Q: What does HSE06-D3(BJ)//r2SCAN+rVV10 give for the etch step (*Ge)2(*SiF)GeF + HF(g) → (*Ge)2GeF2 + *SiHF (HF breaking the Ge-Si dimer bond) on Si₀.₅Ge₀.₅(100)-(2×1), with one F on each dimer atom (1.22 nm² surface cell) (remark: r2SCAN+rVV10 missed its lab check on barriers; one random arrangement of the alloy)?
A: The energy barrier from the adsorbed state is 1.58 eV, the ΔETS (relative to the separated reactants) is 1.25 eV and the reverse barrier is 1.89 eV.

Task: estimate the PBEsol on rescaled r2SCAN geometries (VASP) result for substitutional S on the Ge site at the I3 (T2) (0001) stacking fault in hexagonal germanium (No. 194) (q = 0) (remark: not checked against measurements; a lower structure may be missing).
Answer: segregation energy at the site closest to the fault plane (negative = bound) 0.103 eV

Q: What does r2SCAN+rVV10//rev-vdW-DF2 give for RuO₄* → RuO₃* + O* on Ru(0001) precovered with 7.9 NH/nm² (surface cell area 1.02 nm²) (remark: the same calculation in rev-vdW-DF2 missed its lab check on clean surfaces' barriers; the layer rearranges into a higher form than its reference, and a lower one may exist)?
A: The transition-state energy referenced to the vapour-phase reactant is -4.24 eV.

Q: What does r2SCAN+rVV10 give for the etch step (*O)3Si(OH) + HF(g) → (*O)2SiF(OH) + *OH (HF breaking the Si-O back bond, with a neighbouring group of the surface as the proton's relay) on a-SiO₂ surface, OH coverage 4.1 nm⁻² (starting geometry around one Si atom: Si-O bonds of 1.60, 1.63, 1.64 and 1.64 Å, in a cell of 1.45 nm²) (remark: one patch of a glass that a learned potential made; one site of one small amorphous model; the surface is metastable, as it has a lower form)?
A: The ZPVE correction to the adsorption energy before reaction is 0.08 eV.

Q: What does DFT-r2SCAN give for Ag in the Σ5 (001) twist grain boundary of BCC Mo (lowest-energy site, one solute atom per 0.99 nm²)?
A: The d_min(Ag-Mo) at the Ag solute is 2.58 Å, the Q_Bader(Ag solute) is -0.66 e and the Ag solute Voronoi volume is 17.1 Å³.

Task: estimate the DFT-r2SCAN result for polar orthorhombic (Pca21) ZrO2 with Y on 3.12% of the cation sites, Sc on 3.12% of the cation sites and compensating vacancies on 1.56% of the O sites (stress-free, one quasi-random Zr30YScO63 cell, single domain, axis 1 the long one and 3 along the polarization as counted from fluorite) (remark: not checked against measurements).
Answer: piezoelectric strain coefficient d33 -1.6 pm/V, piezoelectric strain coefficient d31 -3.1 pm/V, piezoelectric strain coefficient d32 -2.7 pm/V, piezoelectric strain coefficient d15 -3.3 pm/V, piezoelectric strain coefficient d24 9.1 pm/V and effective d33,f of a film clamped by its substrate, along c -3.37 pm/V

Q: What does PBEsol on r2SCAN+rVV10 geometries give for Ti-site co-substituted SrTiO₃ perovskite (1 Y + 1 Nb, 8-f.u. cell) (most stable configuration found, fully relaxed, P1 symmetry, pseudocubic a ≤ b ≤ c) (remark: not checked against measurements)?
A: The average strontium Born charge along a is 2.53 e, the average Born effective charge of Sr along the b axis is 2.55 e, the mean Z*cc(Sr) is 2.56 e, the average titanium Born charge along a is 6.04 e, the average Born effective charge of Ti along the b axis is 6.21 e and the mean Z*cc(Ti) is 6.19 e.

Q: What does DD-PBE0 on r2SCAN geometries give for molybdenum interstitial in amorphous AlN (charge q = +2, EF − E_VBM = Eg/2, mean of the per-cell minimum-energy sites) (remark: not checked against measurements; a learned potential made the glass)?
A: The solution energy with a gas-phase Mo atom as reference is -2.24 eV.

Q: What does r2SCAN-D4//ωB97X-D3(BJ) give for gaseous RuCl(NH2) (name: amidochlororuthenium) (remark: not checked against measurements)?
A: The vertical ionization energy is 8.52 eV, the adiabatic ionisation potential (AIP) is 8.24 eV, the vertical electron affinity is 1.67 eV and the electron affinity E(optimized neutral) − E(optimized anion) is 1.75 eV.

Task: estimate the DFT-HSE06 result for F on O's site in amorphous InGaZnO4 (at an O site originally bonded to Ga at 1.89 Å, Zn at 1.95 Å, In at 2.12 Å, Fermi level at the conduction band minimum, against ½F2 and ½O2) (remark: a learned potential made the glass; not checked against measurements; one site in one model).
Answer: defect formation energy E^f[X^q] for q = +1 -0.87 eV and defect formation energy E^f[X^q] for q = -1 1.80 eV

Q: What does DFT-PBEsol give for Sr-doped polar orthorhombic ZrO₂ (Pca2₁) with Sr on 6.25% of cation sites and charge-compensating vacancies on 3.12% of O sites ((111) film, 0% biaxial strain, Zr₃₀Sr₂O₆₂ SQS cell, single domain, axis 1 = long axis, axis 3 ∥ P (fluorite reference)) (remark: not checked against measurements)?
A: The C44 is 76 GPa, the C55 is 68 GPa and the C66 is 94 GPa.

Q: What does DFT-HSE06 give for antisite Ga on the N sublattice in hexagonal gallium mononitride (charge -1, spin 1/2, about Cs symmetry, nucleus: Ga with 3 N at 1.94 to 1.99 Å and 1 Ga at 2.22 Å, 2.22 Å from the atom with the most spin, mean of 2 alike)?
A: The ⁶⁹Ga quadrupole coupling constant is -19.8 MHz, the EFG asymmetry parameter η is 0.69, the atomic spin population (Voronoi partitioning) is 0.064 electrons, the local s-channel spin population (PAW-sphere projection) is 0.011 electrons, the p-projected spin magnetization within the atom's PAW sphere is 0.029 electrons and the Nd↑ − Nd↓ in the atom's PAW sphere is 0.007 electrons.

Q: What does optB88-vdW//r2SCAN+rVV10 give for the reaction N-H* + Si3H8 → N-SiH(SiH3)2* + H2 on non-crystalline Si₃N₄ with 4.3 surface NH₂ and 4.3 surface NH per square nanometer (1.16 nm² supercell) (remark: not checked against measurements; its edge-sharing tetrahedra may be unusually reactive; one patch of a glass that a learned potential made; the slab has a lower form)?
A: The ΔE, separated reactants → adsorbed products is -0.90 eV, the overall reaction energy, separated reactants to separated products is -0.78 eV and the byproduct desorption energy, E_des is 0.12 eV.

Q: What does r2SCAN+rVV10 give for a single molybdenum adatom on Cu(100) whose surface layer is a quarter Au (remark: the adatom is metastable, as it's lower once it enters or rearranges the surface; the added element's arrangement is assumed)?
A: The shortest interatomic distance to Cu at the equilibrium adsorption site (lowest in energy) is 2.56 Å, the elevation above the unadsorbed surface's outermost atom at the energetically lowest site is 1.78 Å, the Bader charge at the most stable site is 0.47 e and the abs(ms) of the adatom from Hirshfeld partitioning, lowest-energy adsorption site is 4.08 Bohr magnetons.

Task: estimate the r2SCAN+rVV10 result for the reaction Al-O + HF → Al-F + H-O of one molecule with one Al-O bond in amorphous Al2O3 (at one 1.88 Å bond picked for a low transition state, with the attacked Al bonded to 5 O, and the leaving O to 3 Al at angles of 94° and 131° to the bond, at the transition state) (remark: a learned potential made the glass).
Answer: net Bader charge of the aluminum atom under attack 2.52 e, atoms-in-molecules (AIM) net charge of the leaving oxygen -1.61 e, net Bader charge on the reacting molecule's F -0.82 e and Bader charge on the transferred H atom 0.70 e

Q: What does HSE06 on r2SCAN+rVV10 geometries give for a free-standing brookite TiO₂ nanosheet with (100) faces and 6 cation layers (indices referred to a 9.2 × 5.4 × 5.1 Å cell, 1 × (2 N substituting for 3 O) per 28 Å² surface cell on each side) (remark: not checked against measurements; the k-mesh can miss a band edge)?
A: The average bulk-based EA of the two surfaces is 3.50 eV.

Task: estimate the PBE0-D3(BJ)//ωB97X-D3(BJ) result for the gas-phase dissociative ionization e⁻ + As2 → As⁺ + As + 2 e⁻ (parent molecule: diarsenic) (remark: an atom's spin-orbit lowering may be too small).
Answer: thermochemical threshold at 0 K 13.54 eV

Q: What does RPBE give for Ti on the Si site at the (112)[11̄0] symmetric tilt grain boundary in C11b WSi₂ (one segregated atom for every 0.82 nm² of boundary) (remark: not checked against measurements)?
A: The Rice-Wang change in work of separation per solute atom, solute left in its as-cleaved position (negative if embrittling) is 0.65 eV.

Q: What does CCSD(T)//PBE0-D3(BJ) give for the gas-phase reaction TiF4 → TiF3 + F?
A: The enthalpy of reaction at 298 K is 552.2 kJ mol⁻¹.

Task: estimate the r2SCAN+rVV10 result for a single Cu adatom on a pseudomorphic Cu overlayer one atomic layer thick on Rh(111) (remark: this method missed its lab check on metal adatoms; the slab's magnetism may be an artefact; the added element's arrangement is assumed).
Answer: energy change on adsorbing an isolated atom on the surface (negative if bound) -3.357 eV

Task: estimate the r2SCAN ΔSCF on r2SCAN+rVV10 geometries result for a Cl atom (in Cl2HSi; bonded to Si; one of 2 alike) of reacted SiHCl3 (split into Cl2HSi (on Ni) and Cl (on Al and Ni)) on clean NiAl(110) surface (coverage = 1.08/nm2) (remark: not checked against measurements; other products may be lower).
Answer: Cl 2p3/2 core-electron binding energy shift (ΔCEBE) relative to Cl bound to Si in an isolated SiHCl₃ molecule once the adsorbate-free substrate's work function is added -2.65 eV, initial-state Cl 2p3/2 chemical shift referenced to Si-bonded Cl in the free SiHCl₃ molecule, after adding the surface's pre-adsorption work function -0.04 eV and final-state term of ΔBE(Cl 2p3/2) vs. Cl bonded to Si in gas-phase SiHCl₃, after adding the work function Φ of the adsorbate-free surface -2.61 eV

Experiment gives Pb2Y (Cmcm) a = 4.55, b = 16.46, c = 4.45 Å (diffraction, on the paper's own axes).
Q: What does DFT-r2SCAN give for orthorhombic Pb₂Y (No. 63) (unit cell chosen so that c < a < b)?
A: The lattice parameter a is 4.528 Å, the b-axis length is 16.852 Å and the c-axis lattice parameter is 4.487 Å.

Q: What does scalar-relativistic Hartree-Fock give for a two-atom system of uncharged Si and Se in free space (pair energy minus the sum of the isolated-atom energies, lowest state found) (remark: not checked against measurements)?
A: The interatomic potential at 0.2 Å is 9034.9 eV, the interatomic potential at 0.25 Å is 5646.3 eV, the interatomic potential at 0.3 Å is 3668.9 eV, the interatomic potential at 0.35 Å is 2485.8 eV, the interatomic potential at 0.4 Å is 1757.4 eV and the interatomic potential at 0.45 Å is 1291.1 eV.

Task: estimate the ωB97M-V/SMD//B3LYP-D4 result for the splitting of the Si–Si bond of the SiGe model cluster SiH₂(OH)-Si(SiH₃)(GeH₃)₂ with water as both reactant and solvent (neat H₂O, direct path not via an adduct, 3 added explicit H₂O) (remark: this method missed its lab check).
Answer: ΔG(separated reactants → reactant complex) at 25 °C 16.1 kJ mol⁻¹, Gibbs energy of the first transition state relative to the separated reactants (Si-O forms, Si-Si breaks and 2 H transfers, 25 °C) 83.2 kJ/mol, ΔG(INT) relative to isolated reactants (bond cleaved, new group on central atom, T = 25 °C) 55.2 kJ mol⁻¹, relative Gibbs energy of TS2 (hydrogen transfer, 25 °C, separated reactants as zero) 55.6 kJ mol⁻¹ and ΔG of the product complex vs. separated reactants (25 °C) -73.6 kJ mol⁻¹

Q: What does r2SCAN+rVV10 give for polar orthorhombic (Pca21) ZrO2 with Sn on 12.5% of the cation sites (stress-free, one quasi-random Zr28Sn4O64 cell, lowest unconstrained path found for polarization reversal in 32 formula units) (remark: the saddle is unconfirmed)?
A: The transition-state cell volume normalised by the number of cation sites is 34.17 Å³ and the calculated electronic band gap (at the transition state) is 4.43 eV.

Task: estimate the optB88-vdW//rev-vdW-DF2 result for cyclo[CH(SiCl3)CHCHCHCH] adsorbed on Ni/Si-terminated NiSi(010) (axes b < a < c) (remark: the same calculation in rev-vdW-DF2 missed its lab check on binding energies).
Answer: ΔG_ads (harmonic approximation, 200 °C, 10 Pa) -0.75 eV, ΔG_ads (harmonic approximation, 300 °C, 10 Pa) -0.44 eV and ΔG_ads (harmonic approximation, 400 °C, 10 Pa) -0.12 eV

Q: What does HSE06 on r2SCAN geometries give for ZnO (P63mc) with Hf on 2.08% of the Zn sites (8.8×10²⁰ cm⁻³) (periodic array of neutral dopants, at the undoped r2SCAN lattice, no spin-orbit coupling) (remark: not checked against measurements)?
A: The electron Fermi energy (EF − Ec) from the unperturbed host band structure at the same carrier concentration is 1.443 eV and the Fermi-level density of states N(EF) for the same number of electrons in rigid host bands is 2.5e+21 per eV per cm³.

Q: What does PBE0-D4//rev-vdW-DF2 give for AsF₅ (solid) (P63/mmc phase, molecular solid, 2 formula units in each primitive cell) (remark: the same calculation in rev-vdW-DF2 missed its lab check on differences between like compounds; melting and decomposition are ignored)?
A: The common logarithm of the equilibrium vapor pressure in Pa at -175 °C is -6.1, the common logarithm of the equilibrium vapor pressure in Pa at -125 °C is 0.3, the common logarithm of the equilibrium vapor pressure in Pa at -75 °C is 3.5, the common logarithm of the equilibrium vapor pressure in Pa at 25 °C is 6.5 and the solid–vapour equilibrium temperature at 1 Torr is 173 K.

Task: estimate the RPBE on rescaled rev-vdW-DF2 geometries result for the NbSi₂(101̄2) slab with one B atom substituted at the Nb site 1.2 Å below its Si-terminated surface (B displaced from the lattice site after relaxation) (remark: the same calculation in rev-vdW-DF2 missed its lab check on pure metals; metastable, as the impurity lies lower away from the site; reference state: metastable, as the impurity lies lower away from the site).
Answer: ΔE_seg (this site minus the equivalent site at 4.1 Å depth) -1.49 eV

Task: estimate the PBE0-D3(BJ)/SMD//B3LYP-D4 result for the aqueous cleavage of the Al-O bond of Al(OH)2(H2O)-OSi(OH)3 (a cluster model of a silicate of Al) by acetic acid (3 additional explicit H₂O, etchant at 1 mol L⁻¹, path starting with binding of the new group at the metal center) (remark: this method missed its lab check; includes the metal's uptake of water; the metal may hold too few waters; forms with a further bridge, which can be much lower, were left out).
Answer: ΔG(separated reactants → reactant complex) at 25 °C -24.8 kJ mol⁻¹, free energy of the Al–O bond-forming transition state TS1 relative to the isolated reactants at 25 °C -11.7 kJ mol⁻¹, G(first intermediate) − G(separated reactants) at 25 °C (intermediate with the bond intact and a new non-water group on the metal) -22.1 kJ mol⁻¹, relative Gibbs energy of TS2 (hydrogen transfer, 25 °C, separated reactants as zero) -6.9 kJ mol⁻¹, ΔG(separated reactants → Int2) at 25 °C, with the bond still intact and a new ligand other than water on the metal -5.8 kJ mol⁻¹ and G_rel of the 3rd TS (Al-O bond-breaking step, T = 25 °C, zero at isolated reactants) 11.4 kJ mol⁻¹

Q: What does DFT-HSE06 give for S on Si's site next to interstitial Ni in diamond cubic Si (Fd-3m) (net spin 0 μB at charge 0 and 1 μB at charge -1, in a metastable form at charge 0) (remark: it has rearranged away from the named sites; such energies were too low in their lab check)?
A: The vertical luminescence energy for conduction-band electron capture, initial defect charge 0 is 0.29 eV, the vertical optical transition energy for electron ionization at q = -1 is 0.51 eV, the Eem for hole capture at q = -1 (vertical, if radiative) is 0.63 eV and the vertical photoionization energy for hole emission from charge state 0 is 0.85 eV.

Task: estimate the HSE06 on r2SCAN geometries result for a Ga atom (bonded to 4 O at 1.84 to 1.87 Å) in amorphous gallium zinc oxide with an atomic Ga:Zn ratio of 1:1 (no defects, quench #1) (remark: such values missed their lab check; a learned potential made the glass).
Answer: ⁷¹Ga QCC (C_Q) 13.1 MHz